First-principles data

Calculations on tetragonal Co₃Rh₃WTa (space group P4̄m2) with r²SCAN (remark: doubtful: it includes the strain energy of another functional's geometry) yield a ΔH_f of -0.23 eV/atom. Calculations on K2TaNbO6 (space group R3m) (-0.75% biaxial strain in the (0001) plane) with r²SCAN yield a calculated band-gap energy of 2.49 eV. In experiments on unstrained KTa0.5Nb0.5O3 (alloy), the band gap is 3.6 eV. With r²SCAN, we obtain for orthorhombic MnCd₂O₃ (space group Immm) a maximum spin magnetic moment on a single atom of 4.520 μ_B. Calculations on tetradymite-type Sb₂SeTe₂ (+1.5% shear, axes [112̄0] and [0001]) with PBE+D3(BJ) (remark: without LO-TO splitting) yield an ω_max(Γ) of 180 cm-1. In experiments on unstrained Sb2SeTe2 (rhombohedral tetradymite-type, R-3m), the highest zone-centre phonon is 168 cm⁻¹ (300 K, polarised micro-Raman). Calculations on zinc-blende AlP with PET-OMat-S (machine-learned potential) yield a volume of 20.9 Å3/atom. With GGA-PBEsol, we obtain for a two-dimensional structure of GaInSe₂ (remark: doubtful) a CBM depth below vacuum of 4.20 eV. With GGA-PBEsol, we obtain for tetragonal SnMnLi₂S₄ (space group I4̄2m) (remark: doubtful) a conduction-band effective mass of 0.78 m_e. With r²SCAN, we obtain for tetragonal MoSiC₂ (space group P4̄m2) a calculated band-gap energy of 0.00 eV. With GGA-PBE, we obtain for hexagonal Pd₆Ge₂Si (space group P6̄2m) (+2.4% equibiaxial strain in (0001)) a DOS within ~0.2 eV of E_F of 0.259 states/eV per atom and a mean biaxial stress (tension positive) of 2.314 GPa. Calculations on HfCoNi2Si4 (space group Pm) (-1% uniaxial strain along [100]) with LAK yield a calculated band-gap energy of 0.00 eV. Calculations on trigonal GeBi₃InSe₇ (space group P3m1) with DFT-LDA yield a reciprocal of the direction-averaged inverse hole effective mass of 0.481 m_e. With GGA-PBEsol, we obtain for trigonal AlGaAsSb (space group P3m1) (external pressure of 4 GPa) a calculated band-gap energy of 0.00 eV. With GGA-PBEsol, we obtain for monoclinic VTaO₅ (space group P2/m) a volume of 12.5 Å3/atom. In experiments on VTaO5 (Pnma), the volume is 16.19 Å³/atom (diffraction). With GGA-PBE, we obtain for monoclinic In₃GaN₄ (space group Pm) (+2% equibiaxial strain in (001)) a unit-cell parameter a of 5.771 Å, a lattice constant b of 3.553 Å, a c-axis length of 5.972 Å, a D_calc of 6.375 g/cm3, a mean nearest-neighbor separation of 2.091 Å and a shortest N–X distance (X in the first shell) of 1.987 Å. With LAK, we obtain for tetragonal CuPtCo (space group I4mm) a DOS within ~0.2 eV of E_F of 0.456 states/eV per atom, an avg. Fermi velocity v_F of 5.275 10⁵ m/s, a spin polarisation in the vicinity of the Fermi level of -34.56 % and a maximum spin magnetic moment on a single atom of 2.189 μ_B. With Stillinger-Weber (force field), we obtain for hexagonal CdS (space group P6₃mc) (+1.5% equibiaxial strain in (101̄0)) a volume of 25.4 Å3/atom. As measured, unstrained CdS (F-43m) has a volume of 24.81 Å³/atom (diffraction). With r²SCAN, we obtain for alpha-Co (+0.8% equibiaxial strain in (0001)) a calculated band-gap energy of 0.00 eV. Experiment gives unstrained Co (P63/mmc) a band gap of 0 eV (a metal, no gap). Calculations on trigonal NiCrP₂ (space group P3̄m1) with PET-OMat-S (machine-learned potential) yield a ΔH_f of -0.46 eV/atom. With PW91, we obtain for tetragonal Hf₂CaSrO₆ (space group P4/mmm) a ΔH_f of -3.44 eV/atom. With GGA-PBEsol, we obtain for orthorhombic PdPtSi₂ (space group Pmc2₁) a volume of 14.8 Å3/atom. Calculations on monoclinic WP₂ with LAK yield a calculated band-gap energy of 0.00 eV. In the lab, WP2 (Cmc21) shows a band gap of 0 eV (a metal, no gap). With PBE+D3(BJ), we obtain for GaAl2P2Sb (space group Imm2) a reciprocal of the direction-averaged inverse hole effective mass of 0.238 m_e. With PET-OMat-S (machine-learned potential), we obtain for orthorhombic CoSi (space group Pmmn) a lowest zone-center optical phonon frequency (negative if imaginary) of 161.9 cm-1. Calculations on hcp Cu (input structure in space group P3̄m1) with EAM (force field) yield a volume of 12.0 Å3/atom. Measurements on Cu (Fm-3m) find a volume of 11.81 Å³/atom (diffraction).